Computed values

HSE06@PBE run on In₂SbBr (Cm) finished: calculated smallest direct gap = 0.683 eV
HSE06@PBE run on Zn2SnGeO6 (C2/m) finished: calculated smallest direct gap = 3.341 eV
PBE+D4 run on MgNaSb (P4/nmm) (remark: doubtful: the cell isn't fully relaxed) finished: calculated smallest direct gap = 1.079 eV
LAK run on ordered W₀.₅Mo₀.₅O₃ (Cmcm) finished: calculated smallest direct gap = 0.738 eV
HSE06 run on TiSiC₂ (P6₃mc), -4.5% uniaxial strain along [1-100] finished: calculated smallest direct gap = 1.595 eV
HSE06 run on ordered Hg₀.₅Zn₀.₅Te (P6₃mc) finished: calculated smallest direct gap = 0.505 eV
HSE06@PBE run on beta-TaNO (P2₁/c), +3% uniaxial strain along [100] finished: calculated smallest direct gap = 3.622 eV [observed: unstrained TaNO (P21/c): smallest direct gap 2.67 eV (powder, optical)]
HSE06@PBE run on zinc-blende MgSe (F-43m) finished: calculated smallest direct gap = 3.550 eV [observed: band gap 4.0 eV (zincblende)]
HSE06@PBE run on Cs2HfF6 (Fm-3m), at 5 GPa finished: calculated smallest direct gap = 10.24 eV
PBE+rVV10L run on hafnium(IV) oxide (Pca2₁) finished: calculated smallest direct gap = 4.570 eV [observed: HfO2 (monoclinic, P21/c): smallest direct gap 5.61 eV (powder, 300 K, diffuse reflectance)]
PBE run on ordered NaCl₀.₇₅Br₀.₂₅ (I4/mmm), +1.5% biaxial strain in the (100) plane, other dimensions held finished: calculated smallest direct gap = 4.601 eV
HSE06@PBE run on Ge₄OS₃ (Pm), -2.4% uniaxial strain along [010] finished: calculated smallest direct gap = 2.074 eV